{"formula": "FeCo4", "sg": "No. 187", "case": "Pd(Co) center (site 1 of 5), 4.17% Pd substitution", "xc": "PBEsol", "D(E) averaged from about 0.4 eV below to about 0.4 eV above EF [states/eV per atom]": 1.274, "spin polarisation near the Fermi level [%]": -23.11, "cell spin magnetic moment [Bohr magnetons]": 49.18, "largest on-site spin moment [Bohr magnetons]": 2.229}
{"formula": "CdSbO2Cl(110)", "sg": "No. 11", "case": "slab thickness = 9.9 Å", "xc": "HSE06", "electron affinity (EA) [eV]": 3.41}
{"formula": "Mo2S3Se", "sg": "No. 26", "case": "Se(S)[0] center (site 2 of 3), cell size N_atoms = 24", "xc": "evGW0@r²SCAN", "theoretical width of the largest electronic gap close to EF [eV]": 1.345, "theoretical energy separation between the highest filled and lowest empty states [eV]": 1.345, "measured": "Mo2S3Se (alloy, P63/mmc): optical gap 1.79 eV (1 layer, photoluminescence)"}
{"formula": "HfSnO4", "sg": "No. 65", "xc": "r2SCAN", "unit-cell edge length a [Å]": 6.773, "length of lattice vector b [Å]": 6.834, "lattice parameter c [Å]": 3.202}
{"formula": "Fr2Na3Br5", "sg": "C2/m", "case": "(010) surface, 9.3 Å film", "xc": "PBEsol", "electron affinity (EA) [eV]": 2.16}
{"formula": "KGaSe2(001)", "sg": "No. 15", "case": "slab thickness = 21.4 Å", "xc": "HISS", "remark": "doubtful: it includes the strain energy of another functional's geometry", "surface energy per unit area [J/m^2]": 0.32}
{"formula": "hexagonal ditantalum nitride", "sg": "No. 162", "case": "Na(Ta) center, 1 in every 18 substituted", "xc": "r²SCAN+SOC", "remark": "doubtful: it includes the strain energy of another functional's geometry", "ΔE_sub [eV]": 2.31}
{"formula": "GaAl4B3N8", "sg": "Cm", "case": "neutral Al vacancy (site 3 of 4), 48-atom cell, from the pure elements", "xc": "PBEsol", "remark": "doubtful: the cell isn't fully relaxed", "E_f [eV]": 8.56}
{"formula": "Hf5ZrFe2", "sg": "No. 8", "xc": "PBEsol", "V/N [A^3/atom]": 18.7}
{"formula": "CaCu6Si2", "sg": "P4/mmm", "case": "neutral Cu-on-Si antisite, 36-atom cell", "xc": "r2SCAN", "average outward movement of the atoms coordinating the defect site [Å]": 0.011, "maximum displacement of a host atom from its unrelaxed position [Å]": 0.075}
{"formula": "BaMg7Al5", "sg": "Cm", "case": "neutral Mg vacancy (next to 6 Al, 1 Ba and 7 Mg), 26-atom cell, from the pure elements", "xc": "MS0", "remark": "doubtful: it includes the strain energy of another functional's geometry", "E_f [eV]": 0.99}
{"formula": "Ti2GaN MAX phase", "case": "Bi(Ga) center, 1 in every 8 substituted", "xc": "LDA", "D(E) averaged from about 0.4 eV below to about 0.4 eV above EF [states/eV per atom]": 0.479}
{"formula": "B2 VRu", "sg": "Pm-3m", "case": "Li substituting for V, 1 in 16", "xc": "r2SCAN", "unit-cell edge length a [Å]": 2.979, "mean distance between the dopant and its 8 nearest neighbours [Å]": 2.596, "volume change per atom [%]": -0.690}
{"formula": "Cd6S4SeTe", "sg": "No. 1", "case": "Mn(Cd) center (next to 2 S, 1 Se and 1 Te), 1 in every 12 substituted", "xc": "mBEEF", "remark": "doubtful: it includes the strain energy of another functional's geometry", "ΔE_sub [eV]": -0.34}
{"formula": "A15 trimolybdenum silicide", "sg": "No. 223", "case": "Nb(Si) center, 1 in every 8 substituted", "xc": "PBEsol", "D(E) averaged from about 0.4 eV below to about 0.4 eV above EF [states/eV per atom]": 0.556}
{"formula": "MgZnSi2P4", "sg": "No. 82", "xc": "PET-OMat-S (machine-learned potential)", "G_Hill [GPa]": 43.16, "Young's modulus (Voigt–Reuss–Hill average) [GPa]": 109.0, "elastic constant C11 [GPa]": 118.8, "elastic constant C12 [GPa]": 53.38, "elastic constant C13 [GPa]": 59.00, "elastic constant C33 [GPa]": 109.5}
{"formula": "LiLa2FeO6", "sg": "No. 148", "case": "Ge(Fe) center, 1 in every 4 substituted", "xc": "N12", "remark": "not the ground state", "cell spin magnetic moment [Bohr magnetons]": 10, "largest on-site spin moment [Bohr magnetons]": 2.147}
{"formula": "InAl3B2P6", "sg": "No. 1", "case": "v(Al)[0] center (site 2 of 3), 24-atom supercell, referenced to the pure elements", "xc": "HSE06", "remark": "doubtful: it includes the strain energy of another functional's geometry", "E_f [eV]": 3.39}
{"formula": "RuPdAs", "sg": "F-43m", "case": "(110) surface, 12.1 Å film", "xc": "LDA", "D(E) averaged from about 0.2 eV below to about 0.2 eV above EF [states/eV per atom]": 0.700}
{"formula": "TaWMoP3", "sg": "No. 146", "case": "Cr(W) center, 1 in every 4 substituted", "xc": "r2SCAN", "unit-cell edge length a [Å]": 5.635, "lattice parameter c [Å]": 9.636, "mean distance between the dopant and its 6 nearest neighbours [Å]": 2.418, "volume change per atom [%]": -1.012}
{"formula": "L10 NiFe", "case": "Ag(Fe) center, 1 in every 16 substituted", "xc": "PBEsol", "ΔE_sub [eV]": 1.23}
{"formula": "SrBiAs(001)", "sg": "No. 63", "case": "slab thickness = 8.7 Å", "xc": "PBEsol", "remark": "doubtful: the cells may differ in a second way, such as a distortion that only some of them made, so their differences needn't come from the stated change", "D(E) averaged from about 0.2 eV below to about 0.2 eV above EF [states/eV per atom]": 0.469}
{"formula": "Pd6CuAl2(001)", "sg": "No. 69", "case": "slab thickness = 18.2 Å", "xc": "HSE06", "D(E) averaged from about 0.2 eV below to about 0.2 eV above EF [states/eV per atom]": 0.216}
{"formula": "Pb3Sn2S5", "sg": "No. 12", "xc": "PET-OMat-S (machine-learned potential)", "heat of formation [eV/atom]": -0.50}